Simulation summary

DFT (PBEsol) predicts that ScBa2TaO6 (P4/mmm) (P4/mmm order with 33% unlike pairs) has a volumetric mass density of 7.171 g/cc and a mean NN distance of 2.163 Å.
DFT (PBEsol) gives tetragonal Cs2NaYCl6 (No. 139) a calculated electronic band gap of 5.0 eV.
SCAN predicts that trigonal In2Ga4As5Sb (No. 156) has a calculated electronic band gap of 0.0 eV.
DFT (LDA) gives cubic ordered CdTe0.75Se0.25 (No. 215) a formation enthalpy of -0.4 eV/atom.
GFN1-xTB (tight binding) gives trigonal WSSe (No. 164) (uniaxial strain ∥ [1-100]: +1.2%) a lowest zone-centre optic mode frequency (negative when imaginary) of 22.44 cm^-1.
DFT (PBE) predicts that trigonal TaVN2 (No. 156) ((0001) biaxial strain, ε = -2%) has a calculated electronic band gap of 0.0 eV.
DFT (PBE) gives Fe5B2Ge (I4/mcm) an electronic density of states near the Fermi level (within about 0.4 eV) of 0.844 states/eV per atom, a degree of spin polarisation around EF of -40.00 % and a maximum site-projected spin moment of 2.221 μ_B.
DFT (PBE) gives monoclinic MnFe4Ni11 (No. 8) ((010) biaxial strain, ε = +1.2%) a lattice constant a of 8.089 Å, a unit cell dimension b of 3.495 Å, a lattice parameter c of 12.98 Å, a volumetric mass density of 8.433 g/cc, a mean NN distance of 2.491 Å and a min. Mn–1NN distance of 2.511 Å.
rev-vdW-DF2 predicts that TiPtSe4 (P-3m1) has a lattice constant a of 3.659 Å, a lattice parameter c of 11.13 Å, a volumetric mass density of 7.194 g/cc and a mean NN distance of 2.549 Å.
MACE-MPA-0 (machine-learned potential) predicts that tetragonal GeSc2Te4 (No. 119) ((001) biaxial strain, ε = +1.6%) has an atomic volume of 30 Å^3/atom.
rigid-ion Morse (force field) predicts that cubic BaZrO3 ((001) biaxial strain, ε = +4.5%) has an atomic volume of 16 Å^3/atom. Measurements on unstrained BaZrO3 (Pm-3m) find a volume of 14.73 Å³/atom (diffraction).
DFT (PBE) gives trigonal PtSeTe (No. 156) (uniaxial strain ∥ [11-20]: +1.2%) a calculated electronic band gap of 0.0 eV.